Computed values

- Ge1 Si2 Sn1 (P3m1, no. 156), +2.4% (11-20) biaxial strain: SevenNet-l3i5 (machine-learned potential) average volume per atom 25 A^3/atom
- rock-salt LaSe (Fm-3m, no. 225): PBEsol average volume per atom 27 A^3/atom [experiment: volume 27.65 Å³/atom (diffraction)]
- Cu1 Ni1 (Pm-3m, no. 221): EAM (force field) average volume per atom 12 A^3/atom
- Ge1 Ni2 Pt2 Si3 (Pm, no. 6), +1.6% (001) biaxial strain: PET-OMat-S (machine-learned potential) average volume per atom 14 A^3/atom
- K4ZnP2 (R-3m): PBEsol average volume per atom 33 A^3/atom [experiment: volume 34.53 Å³/atom (diffraction)]
- MoSSe (P-6m2), +1% uniaxial strain along [0001]: GFN1-xTB (tight binding) (remark: doubtful: it relaxed to a cell whose proportions differ from the given one's by over 8%) average volume per atom 19 A^3/atom
- Pt1 Se6 Sn1 Zr1 (R3, no. 146), +0.8% (0001) biaxial strain: rev-vdW-DF2 average volume per atom 25 A^3/atom
- B1 In3 P4 (R3m, no. 160): PBEsol average volume per atom 22 A^3/atom
- Fe2 O3 (R-3c, no. 167): PBE average volume per atom 9 A^3/atom [experiment: volume 10.06 Å³/atom (diffraction)]
- Ag3 As1 (Pmm2, no. 25): r²SCAN average volume per atom 18 A^3/atom
- Co3 Cu1 (C2/m, no. 12): BLYP average volume per atom 12 A^3/atom
- ZrVC2 (P4/mmm), +1.5% biaxial strain in the (001) plane: PET-OMat-S (machine-learned potential) average volume per atom 11 A^3/atom